Computed values

Task: estimate the HSE06 hybrid DFT result for a two-dimensional structure of molybdenum dioxide (MoO<sub>2</sub>).
Answer: calculated minimum direct energy gap 2.676 eV

Q: What does DFT-LDA give for a two-dimensional structure of Bi1 Sb1 Se1 Te2?
A: The calculated minimum direct energy gap is 1.003 eV.

Task: estimate the HSEsol result for lanthanum silver tantalum oxide (LaAgTa<sub>2</sub>O<sub>7</sub>) [I-4m2] (-3% uniaxial strain along [110], other dimensions held).
Answer: calculated minimum direct energy gap 2.531 eV

Task: estimate the SCAN result for ordered Sc<sub>0.5</sub>Al<sub>0.5</sub>NO<sub>4</sub> [C2] (on the lattice of GaAlN2O8).
Answer: calculated minimum direct energy gap 4.442 eV

Task: estimate the HSE06 hybrid DFT result for ordered In<sub>0.5</sub>Al<sub>0.5</sub>N [P3m1].
Answer: calculated minimum direct energy gap 1.963 eV
Measurements on In0.5Al0.5N (alloy, wurtzite, P63mc) find an optical gap of 2.56 eV (film, sputtered on sapphire, degenerate n-type 10^20-10^21 cm-3, Burstein-Moss shifted).

Q: What does HSE06@PBE give for HfSiO4 [I41md]?
A: The calculated minimum direct energy gap is 5.362 eV.

Task: estimate the DFT (PBE) result for ferroelectric lithium tantalate [R3c].
Answer: calculated minimum direct energy gap 3.846 eV
In experiments on it, the smallest direct gap is 4.9 eV (298 K).

Q: What does HSE06@PBE give for ilmenite sodium bismuthate [R-3] (at 6 GPa)?
A: The calculated minimum direct energy gap is 2.763 eV.

Task: estimate the GW (G0W0@PBE) result for w-boron nitride [P6<sub>3</sub>mc] (+1% biaxial strain in the (0001) plane).
Answer: calculated minimum direct energy gap 10.03 eV
When BN (hexagonal (h-BN), P63/mmc) is measured, the smallest direct gap is 6.4 eV (film, 300 K, photocurrent spectroscopy).

Task: estimate the HSE06@PBE result for lanthanum yttrium aluminum oxide (LaY<sub>5</sub>Al<sub>2</sub>O<sub>12</sub>) [Cm] (+1.12% shear strain between [001] and [010]).
Answer: calculated minimum direct energy gap 6.266 eV

Q: What does DFT (PBE) give for ordered Mg<sub>0.5</sub>Cd<sub>0.5</sub>S<sub>0.5</sub>Te<sub>0.5</sub> [R3m] (+0.5% biaxial strain in the (11-20) plane)?
A: The calculated minimum direct energy gap is 0.711 eV.

Task: estimate the GW (G0W0@PBEsol) result for Mo1 S1 Te1 [Cm] (+3% uniaxial strain along [001]).
Answer: calculated minimum direct energy gap 1.146 eV

Q: What does HSE06 hybrid DFT give for ordered Sc<sub>0.5</sub>Ga<sub>0.5</sub>N [P3m1]?
A: The calculated minimum direct energy gap is 3.302 eV.

Task: estimate the HSEsol result for ordered GaSe<sub>0.75</sub>S<sub>0.25</sub> [P3m1] (+2% biaxial strain in the (0001) plane, other dimensions held).
Answer: calculated minimum direct energy gap 1.282 eV

Q: What does HSE06+D3(BJ)-ATM give for lanthanum fluoride (LaF<sub>3</sub>) [Pnma]?
A: The calculated minimum direct energy gap is 9.654 eV.
In the lab, LaF3 (P-3c1) shows a band gap of 9.7 eV.

Task: estimate the HSE06@PBE result for tungstenite (tungsten disulfide) [P6<sub>3</sub>/mmc].
Answer: calculated minimum direct energy gap 2.276 eV
Experiment gives WS2 (P63/mmc) a smallest direct gap of 1.97 eV (roughly, as the A exciton's energy, at an unstated temperature, by spectroscopic ellipsometry, on exfoliated multilayer flakes).

Task: estimate the DFT (PBEsol) result for lanthanum yttrium aluminum oxide (LaYAl<sub>2</sub>O<sub>6</sub>) [I-42m] (at 3 GPa).
Answer: calculated minimum direct energy gap 3.606 eV

Q: What does r2SCAN+rVV10 give for B5 Ga1 N3 Sb3 [C2]?
A: The calculated minimum direct energy gap is 1.017 eV.

Q: What does PBE+D3(BJ) give for InGaS2 [R3m] (-2% biaxial strain in the (0001) plane)?
A: The calculated minimum direct energy gap is 1.376 eV.

Q: What does DFT (PBE) give for ordered In<sub>0.25</sub>Sc<sub>0.5</sub>Al<sub>0.25</sub>N [P-4m2]?
A: The calculated minimum direct energy gap is 1.702 eV.

Q: What does MS2 give for lanthanum oxytelluride (La<sub>2</sub>O<sub>2</sub>Te) [I4/mmm] (on the lattice of Dy2O2Te)?
A: The calculated minimum direct energy gap is 2.218 eV.

Q: What does PBE0@PBE give for α-tin selenide [Pnma] (-2.4% biaxial strain in the (100) plane)?
A: The calculated minimum direct energy gap is 1.479 eV.
As measured, unstrained SnSe (Pnma) has a smallest direct gap of 1.3 eV.

Task: estimate the DFT (PBEsol) result for ordered Hf<sub>0.5</sub>Zr<sub>0.25</sub>Ti<sub>0.25</sub>O<sub>2</sub> [P-42m] (-3% uniaxial strain along [110]).
Answer: calculated minimum direct energy gap 3.371 eV

Q: What does vdW-DF-C09 give for CdZnO2 [Cm] (+1% biaxial strain in the (001) plane) (remark: doubtful: the gap is so narrow that the bands may be crossed or inverted)?
A: The calculated minimum direct energy gap is 0.049 eV.

Q: What does WC give for vacancy-ordered double perovskite rubidium hexaiodoplatinate (+3% biaxial strain in the (001) plane)?
A: The calculated minimum direct energy gap is 0.374 eV.
When unstrained Rb2PtI6 (Fm-3m) is measured, the optical gap is 1.33 eV (powder).

Task: estimate the HSE06@PBE result for ordered W<sub>0.5</sub>Mo<sub>0.5</sub>S<sub>2</sub> [P-6m2].
Answer: calculated minimum direct energy gap 1.933 eV
Measurements on W0.5Mo0.5S2 (alloy, 2H, P63/mmc) find a smallest direct gap of 1.94 eV (80 K, reflectance spectroscopy).

Task: estimate the DFT (PBE) result for hafnium tungsten oxide (HfWO<sub>5</sub>) [Pm] (+3% biaxial strain in the (100) plane, other dimensions held) (remark: doubtful: the gap is so narrow that the bands may be crossed or inverted).
Answer: calculated minimum direct energy gap 0.217 eV

Task: estimate the PBE0@PBE result for 2H-SiC [P63mc] (+0.5% biaxial strain in the (0001) plane).
Answer: calculated minimum direct energy gap 5.625 eV
Measurements on unstrained SiC (cubic, F-43m) find a smallest direct gap of 6.0 eV (300 K).

Q: What does HSE06 hybrid DFT give for Cd3ZnTe2Se2 [Pm] (-1.5% biaxial strain in the (001) plane)?
A: The calculated minimum direct energy gap is 1.363 eV.

Q: What does GW (G0W0@PBE) give for hafnium oxide (HfO<sub>2</sub>) [P4<sub>2</sub>/nmc] (+2% uniaxial strain along [001])?
A: The calculated minimum direct energy gap is 6.196 eV.
Measurements on unstrained HfO2 (monoclinic, P21/c) find a smallest direct gap of 5.61 eV (powder, 300 K, diffuse reflectance).

Q: What does revTPSS give for ordered Zr<sub>0.5</sub>Ti<sub>0.5</sub>O<sub>2</sub> [P-4m2] (at 4 GPa)?
A: The calculated minimum direct energy gap is 2.520 eV.
In the lab, Zr0.5Ti0.5O2 (alloy, Pbcn) at ambient pressure shows a band gap of 3.65 eV (diffuse reflectance at room temperature).

Task: estimate the DFT-LDA result for Mg1 O4 Si1 Zn1 [C2/m].
Answer: calculated minimum direct energy gap 3.331 eV